First-principles data

[DFT-PBEsol] Ru-Pt compound RuPt (P-6m2), (11-20) biaxial strain, ε = -3%: density of states within about 0.2 eV of the Fermi level = 1.246 states/eV per atom, mean Fermi velocity = 3.796 10⁵ m/s, energy relative to the unstrained cell = 35.68 meV/atom, mean in-plane stress, positive in tension = -12.32 GPa
[WC] CaCu3Zn2 (Cmmm), -2% biaxial strain in the (010) plane: density of states within about 0.2 eV of the Fermi level = 0.431 states/eV per atom, energy relative to the unstrained cell = 7.582 meV/atom, mean in-plane stress, positive in tension = -3.754 GPa
[DFT-r2SCAN] InCu (P4/mmm): density of states within about 0.2 eV of the Fermi level = 0.325 states/eV per atom
[DFT (LDA)] Hf2VWMn4 (R-3m): density of states within about 0.2 eV of the Fermi level = 0.652 states/eV per atom, largest spin moment on one atom = 0.000 μB
[DFT (LDA)] nickel zinc boride Ni3ZnB (Pm-3m): density of states within about 0.2 eV of the Fermi level = 0.670 states/eV per atom
[rev-vdW-DF2] hafnium zirconium titanium nitride Hf2ZrTi2N5 (Cm): density of states within about 0.2 eV of the Fermi level = 0.401 states/eV per atom
[DFT-PBE] indium bismuth bromide In2BiBr (Imm2): density of states within about 0.2 eV of the Fermi level = 0.292 states/eV per atom, mean Fermi velocity = 7.175 10⁵ m/s
[r2SCAN+rVV10] AlB2-type tantalum diboride: density of states within about 0.2 eV of the Fermi level = 0.315 states/eV per atom, mean Fermi velocity = 9.141 10⁵ m/s, shear modulus (Hill average) = 205.8 GPa, Young's modulus (Hill average) = 508.2 GPa, elastic constant C11 = 621.3 GPa, elastic constant C12 = 163.6 GPa; vs expt.: shear modulus = 228 GPa (powder), Young's modulus = 551 GPa
[r2SCAN+rVV10] Ru-Ir compound Ru3Ir (Imm2), (100) biaxial strain, ε = -0.8%: density of states within about 0.2 eV of the Fermi level = 0.741 states/eV per atom, mean Fermi velocity = 6.415 10⁵ m/s
[WC] Mn-Au-Al compound MnAuAl4 (I422), uniaxial strain ∥ [001]: +1.5%: density of states within about 0.2 eV of the Fermi level = 0.432 states/eV per atom, spin polarisation near the Fermi level = 10.24 %, largest spin moment on one atom = 2.052 μB
[DFT-PBE] rock-salt lanthanum monosulphide, under an applied pressure of 3 GPa: density of states within about 0.2 eV of the Fermi level = 0.456 states/eV per atom, mean Fermi velocity = 8.698 10⁵ m/s
[DFT-r2SCAN] Co3PtSi4 (R3), +3.6% shear strain between [0001] and [1-100]: density of states within about 0.2 eV of the Fermi level = 0.416 states/eV per atom
[DFT-PBE] C54 titanium disilicide, uniaxial strain ∥ [001]: -1%: density of states within about 0.2 eV of the Fermi level = 0.364 states/eV per atom, energy relative to the unstrained cell = 1.779 meV/atom, uniaxial stress, positive in tension = -4.033 GPa
[AM05] ordered Zr0.5Ti0.5Ge (Amm2): density of states within about 0.2 eV of the Fermi level = 0.469 states/eV per atom
[DFT-PBEsol] Fe-W compound Fe7W (Im-3m), applied [110]–[001] shear of +0.75%: density of states within about 0.2 eV of the Fermi level = 0.599 states/eV per atom, spin polarisation near the Fermi level = 6.59 %, largest spin moment on one atom = 2.410 μB, energy relative to the unstrained cell = 0.308 meV/atom, shear stress = 1.103 GPa
[DFT-PBE] B27 titanium monosilicide, uniaxial strain ∥ [100]: -1%: density of states within about 0.2 eV of the Fermi level = 0.309 states/eV per atom, energy relative to the unstrained cell = 0.803 meV/atom, uniaxial stress, positive in tension = -1.717 GPa